formula & space group & case & functional & remark & result & experiment \\
\hline
wurtzite manganese(II) telluride & - & at p = 3 GPa & PET-OMat-S (machine-learned potential) & - & volume 29.8 Å³/atom & MnTe (P63/mmc) at ambient pressure: volume 25.25 Å³/atom (diffraction) \\
ZnSiN2 & P-6m2 & - & DFT (r2SCAN) & - & density of states within about 0.2 eV of the Fermi level 0.256 states/eV per atom; mean Fermi velocity 5.262 10⁵ m/s & - \\
BC8 elemental silicon & - & - & GFN1-xTB (tight binding) & - & bulk modulus 72 GPa & bulk modulus 117 GPa (Si-III (bc8), pressure derivative fixed at 5, compression) \\
GeSi7 & Cm, No. 8 & starting from the P1 structure & GFN1-xTB (tight binding) & - & calculated smallest direct gap 0.715 eV & - \\
HfMo2VO8 & P-4m2 & - & PET-OMat-S (machine-learned potential) & doubtful: it relaxed to a cell whose proportions differ from the given one's by over 8% & lowest optical phonon at the zone centre (negative if imaginary) 56.20 cm⁻¹ & - \\
Sr2CaTi3O9 & P4/mmm & at 6 GPa & DFT (PBEsol) & - & calculated band gap 1.87 eV & - \\
VWN2 & Pmn21 & +1.5% biaxial strain in the (001) plane & PET-OMat-S (machine-learned potential) & - & energy relative to the unstrained cell 2.683 meV/atom; mean in-plane stress, positive in tension 2.996 GPa & - \\
CuRu2 & Fm-3m, No. 225 & - & DFT (PBEsol) & - & lowest optical phonon at the zone centre (negative if imaginary) 96.42 cm⁻¹ & - \\
MoSnTe4 & P-6m2, No. 187 & - & rVV10 & - & density of states within about 0.2 eV of the Fermi level 0.404 states/eV per atom & - \\
GaSc5N6 & C2/m, No. 12 & - & PET-MAD-S 1.6 (machine-learned potential) & - & volume 11.0 Å³/atom & - \\
AlRu2Ta & P4/mmm, No. 123 & under +1.8% shear between [100] and [001] & vdW-DF-C09 & - & density of states within about 0.2 eV of the Fermi level 0.232 states/eV per atom; mean Fermi velocity 4.649 10⁵ m/s; energy relative to the unstrained cell 1.736 meV/atom; shear stress 2.081 GPa & - \\
hafnium titanate & I-4m2, No. 119 & under biaxial strain of +0.75% in the (001) plane & PET-MAD-S 1.6 (machine-learned potential) & - & energy relative to the unstrained cell 1.234 meV/atom; mean in-plane stress, positive in tension 2.084 GPa & - \\
cubic potassium tantalum oxide & - & under biaxial strain of +1.6% in the (111) plane & revPBE & doubtful: the result may have an error that comes from the set-up or the analysis & electron effective mass 0.41 m_e & unstrained KTaO3 (perovskite, Pm-3m): electron mass 0.8 m_e (density-of-states, Seebeck coefficient) \\
TaNbAsP & Cm & +2.4% uniaxial strain along [010] & SevenNet-l3i5 (machine-learned potential) & - & volume 17.1 Å³/atom & - \\
K2NiF4-type SRO214 & - & - & DFT (PBEsol) & - & density of states within about 0.2 eV of the Fermi level 0.479 states/eV per atom & - \\
Pb2BiLiO6 & P4/mmm, No. 123 & - & DFT (PBEsol) & doubtful & density of states within about 0.2 eV of the Fermi level 0.093 states/eV per atom & - \\
InScSi2O7 & C2, No. 5 & at p = 3 GPa & DFT (PBEsol) & - & hole mass (harmonic mean over directions) 2.172 m_e & - \\
Sn2HfPb3S9 & Cmmm, No. 65 & - & DFT (PBEsol) & - & volume 24.8 Å³/atom & - \\
ZnSiSe3 & Cm, No. 8 & at p = 1.5 GPa & rVV10 & doubtful & electron effective mass 1.11 m_e & - \\
HfZrSi2O8 & C222 & - & DFT (r2SCAN) & - & volume 11.3 Å³/atom & - \\
NbTaLi2O6 & P4/mmm, No. 123 & - & DFT (PBE) & doubtful: it includes the strain energy of another functional's geometry & formation energy -2.52 eV/atom & - \\
CoRu7 & P4/mmm, No. 123 & - & DFT (PBEsol) & - & density of states within about 0.2 eV of the Fermi level 1.079 states/eV per atom & - \\
PtVS2Se2 & - & two-dimensional crystal, in the unit cell of VSnS2Se2 & DFT (PBE) & - & density of states within about 0.2 eV of the Fermi level 0.366 states/eV per atom; spin polarisation near the Fermi level 80.54 %; largest spin moment on one atom 1.164 μB & - \\
HfTi3AlN3 & P-3m1 & -0.5% uniaxial strain along [0001] & CHGNet 0.3.0 (machine-learned potential) & - & energy relative to the unstrained cell 0.121 meV/atom; uniaxial stress, positive in tension -0.621 GPa & - \\